DFT (LDA) run on orthorhombic YAlSi (space group Cmcm, No. 63) finished: volume per atom = 18.6 Å^3/atom [experimental value: volume 19.57 Å³/atom (diffraction)]